inverse perovskite Ba<sub>3</sub>PbO, (211) facet
functional: r2SCAN
work function: 2.0 eV

FeSi-type PtAl
functional: r2SCAN
enthalpy of formation: -1.1 eV atom⁻¹
measured: formation enthalpy -199.9 kJ/mol, or -1.036 eV/atom (quoted from the de Boer and Pretorius compilations)